formula & symmetry & system & method & remark & result & measured \\
\hline
ordered Sc0.75Al0.25N & R-3m & - & LAK & - & hole conductivity effective mass (directional harmonic mean) 0.433 m_e & - \\
Ag5CuSn2 & Pmm2 & ε_biax = +3% in the (001) plane, all other strains zero & PBE & - & density of states within about 0.2 eV of the Fermi energy 0.265 states/eV per atom & - \\
AlGa2N4Y & Pm & - & PET-OMAD-S (machine-learned potential) & - & formation energy per atom -0.96 eV atom⁻¹ & - \\
ordered Al0.5In0.5As & P-3m1 & - & rVV10 & - & cell length a 4.029 Å; cell length c 15.03 Å; ρ_calc 4.585 g/cm^3; average nearest-neighbour interatomic distance 2.625 Å; shortest Al nearest-neighbour distance 2.433 Å; first-shell Al bond distance (max.) 2.433 Å & - \\
MoN3P & Amm2 & - & PBEsol & - & average volume per atom 13.2 A^3/atom & - \\
Pb2Sn2S3Se & Pm & +3% shear strain between [010] and [100] & PBE & - & strain energy E_s 1.525 meV per atom; shear stress 0.614 GPa & - \\
Co6Pd & P-3m1 & - & PET-OMat-S (machine-learned potential) & - & shear modulus (VRH average) 86.11 GPa; polycrystalline Young's modulus (Hill) 221.2 GPa; C11 302.9 GPa; C12 124.7 GPa; C13 91.72 GPa; C33 319.4 GPa & - \\
ordered Si0.5Ge0.25Sn0.25 & Cm & -0.5% uniaxial deformation along [100] & PBEsol & - & average volume per atom 23.6 A^3/atom & - \\
AuCuIn2Sn4 & P-3m1 & - & PET-OMat-S (machine-learned potential) & - & C44 11.77 GPa; Poisson's ratio (Hill) 0.359; polycrystalline longitudinal sound velocity 2.446 km s⁻¹; transverse wave speed c_T in a polycrystalline solid 1.149 km s⁻¹; Debye temperature from elastic constants 129.1 K & - \\
AuCl3In2 & P-3m1 & at 1.5 GPa & PBEsol & doubtful & cell length c 9.973 Å & - \\
diamond cubic Si & Fd-3m & - & EDIP (force field) & - & average volume per atom 20.0 A^3/atom & volume = 20.02 Å³/atom (298 K, diffraction) \\
cubic Sn3Y & - & -1.2% uniaxial deformation along [111] & CHGNet 0.3.0 (machine-learned potential) & without LO-TO splitting & maximum zone-center phonon frequency (no LO-TO splitting) 61 cm^-1 & - \\